First-principles data

Within PBE+D3(BJ), NbW3S5Se3 in Pm, No. 6 (+0.75% isotropic strain within the (001) plane) (remark: doubtful) is found to have a N(E) within ~0.4 eV of EF of 0.260 states/eV per atom.
CuCo5O8 (copper cobalt oxide) in F-43m, No. 216 was studied in DFT (PBE) (remark: doubtful), where its N(E) within ~0.4 eV of EF equals 0.438 states/eV per atom and its DOS spin polarization near EF equals -29.70 %.
Ca2RuO4 in Cmce (+2% biaxial strain in the (001) plane, other dimensions held) was studied in DFT (PBEsol), where its N(E) within ~0.4 eV of EF equals 0.412 states/eV per atom, its DOS spin polarization near EF equals -14.02 % and its largest on-site spin moment equals 0.907 Bohr magnetons. In the lab, unstrained Ca2RuO4 (S-Pbca (insulating)) shows an ordered moment of 1.3 μB (for Ru, neutron powder diffraction).
Within DFT (PBE), C14 Laves phase NbFe2 in P6_3/mmc, No. 194 (-1% isotropic strain within the (0001) plane) is found to have a N(E) within ~0.4 eV of EF of 1.370 states/eV per atom, a DOS spin polarization near EF of -5.23 %, a largest on-site spin moment of 1.306 Bohr magnetons, an E_strain of 3.163 meV atom⁻¹ and a mean biaxial stress (tension positive) of -3.139 GPa.
Within AM05, Co2SiO4 in Fd-3m, No. 227 (+2.4% isotropic strain within the (110) plane) is found to have a N(E) within ~0.4 eV of EF of 0.589 states/eV per atom, a DOS spin polarization near EF of -97.34 % and a largest on-site spin moment of 2.591 Bohr magnetons. In experiments on unstrained Co2SiO4 (Pnma), the ordered moment is 3.9 μB (for Co, 4.2 K, Co1 (4a) site, neutron diffraction).
IrMn in C2/m (+0.75% biaxial strain in the (001) plane) was studied in DFT (PBEsol), where its N(E) within ~0.4 eV of EF equals 0.905 states/eV per atom, its largest on-site spin moment equals 2.692 Bohr magnetons, its E_strain equals 1.665 meV atom⁻¹ and its mean biaxial stress (tension positive) equals 3.271 GPa.
Within DFT (PBEsol), TaNbVN3 (tantalum niobium vanadium nitride) in P3m1, No. 156 (under 4 GPa pressure) is found to have a N(E) within ~0.4 eV of EF of 0.301 states/eV per atom.
Within r2SCAN+D3(BJ), InB2N3 in P-6m2, No. 187 (with the lattice vectors of GaB2N3) is found to have a N(E) within ~0.4 eV of EF of 0.306 states/eV per atom.
Within r2SCAN+D3(BJ), Mo3ReS6Se2 in P3m1, No. 156 (under +4.5% shear between [1-100] and [11-20]) is found to have a N(E) within ~0.4 eV of EF of 0.237 states/eV per atom, an E_strain of 8.542 meV atom⁻¹ and a shear component of the stress tensor of 3.282 GPa.
Pb3Si3P8 in P-6 (on the lattice of Ge3Si3P8) was studied in DFT (PBEsol), where its N(E) within ~0.4 eV of EF equals 0.435 states/eV per atom.
Si6C5Ge in Cm, No. 8 was studied in DFT (PBE), where its N(E) within ~0.4 eV of EF equals 0.084 states/eV per atom.
Ru2CoNiSi8 (ruthenium cobalt nickel silicide) in C2/m, No. 12 was studied in r2SCAN meta-GGA, where its N(E) within ~0.4 eV of EF equals 0.194 states/eV per atom.
Within PBE+D3(BJ), AuCu3Sn4 intermetallic in C2, No. 5 (-1% isotropic strain within the (001) plane) is found to have a N(E) within ~0.4 eV of EF of 0.334 states/eV per atom.
Within DFT-LDA, LuCu4Al8 in I4/mmm (+1% biaxial strain in the (001) plane, other dimensions held) is found to have a N(E) within ~0.4 eV of EF of 0.275 states/eV per atom.
Within DFT-LDA, PtNi3Ge2Si2 in Pm (-1% uniaxial strain along [010]) is found to have a N(E) within ~0.4 eV of EF of 0.303 states/eV per atom.
InB5P6 in Amm2, No. 38 was studied in GFN1-xTB (tight binding), where its N(E) within ~0.4 eV of EF equals 0.121 states/eV per atom.
Hf2Ta3NbC6 (hafnium tantalum niobium carbide) in Pm, No. 6 (under biaxial strain of -3% in the (001) plane, other dimensions fixed) was studied in DFT (PBEsol), where its N(E) within ~0.4 eV of EF equals 0.275 states/eV per atom, its E_strain equals 50.39 meV atom⁻¹ and its mean biaxial stress (tension positive) equals -25.23 GPa.
Within PBE+D3(BJ), Mo3SnS4Se4 in Pmm2 is found to have a N(E) within ~0.4 eV of EF of 0.238 states/eV per atom.
Within DFT (PBE), HfTa4NbC6 (hafnium tantalum niobium carbide) in P3m1, No. 156 (under uniaxial strain of -2.4% in the [11-20] direction) is found to have a N(E) within ~0.4 eV of EF of 0.293 states/eV per atom.
Lu2Ni3Si5 (lutetium nickel silicide) in Ibam, No. 72 was studied in revPBE, where its N(E) within ~0.4 eV of EF equals 0.282 states/eV per atom.
PdNiSi2 in P21/m (+1.5% biaxial strain in the (001) plane) was studied in revPBE, where its N(E) within ~0.4 eV of EF equals 0.291 states/eV per atom.
YCrO4 in I41/a (-1% biaxial strain in the (001) plane) was studied in PW91, where its N(E) within ~0.4 eV of EF equals 0.356 states/eV per atom, its DOS spin polarization near EF equals 94.18 % and its largest on-site spin moment equals 0.908 Bohr magnetons.
Within rSCAN, ZrAs2 (zirconium arsenide) in Pnma, No. 62 (+4.5% isotropic strain within the (100) plane) is found to have a N(E) within ~0.4 eV of EF of 0.210 states/eV per atom.
LiW6Se8 (lithium tungsten selenide) in R-3, No. 148 was studied in vdW-DF-cx, where its N(E) within ~0.4 eV of EF equals 0.490 states/eV per atom.
Ba3Mo2O7 (barium molybdenum oxide) in I4/mmm, No. 139 (-3% isotropic strain within the (110) plane) was studied in vdW-DF-cx, where its N(E) within ~0.4 eV of EF equals 0.349 states/eV per atom, its E_strain equals 24.69 meV atom⁻¹ and its mean biaxial stress (tension positive) equals -9.712 GPa.
Ta4Ru2C3N3 in P-62m was studied in DFT (PBE) (remark: doubtful), where its N(E) within ~0.4 eV of EF equals 0.553 states/eV per atom.
SbNb2AsO10 in Pm, No. 6 was studied in DFT (PBEsol), where its N(E) within ~0.4 eV of EF equals 0.083 states/eV per atom.
Ag2ZnSiH8 in P3m1 was studied in AM05, where its N(E) within ~0.4 eV of EF equals 0.132 states/eV per atom.
Ti3WSi8 (titanium tungsten silicide) in Cm, No. 8 was studied in DFT (PBE), where its N(E) within ~0.4 eV of EF equals 0.419 states/eV per atom.
Within DFT (PBEsol), spinel CuCo2Se4 in Fd-3m, No. 227 is found to have a N(E) within ~0.4 eV of EF of 0.422 states/eV per atom.
Within vdW-DF, BaMg14Ga intermetallic in Amm2, No. 38 (+1% isotropic strain within the (010) plane) is found to have a N(E) within ~0.4 eV of EF of 0.463 states/eV per atom.
Within DFT (PBEsol), TiMoP (titanium molybdenum phosphide) in Pmn2_1, No. 31 (under biaxial strain of +2.4% in the (001) plane, other dimensions fixed) is found to have a N(E) within ~0.4 eV of EF of 0.606 states/eV per atom and a mean biaxial stress (tension positive) of 10.62 GPa.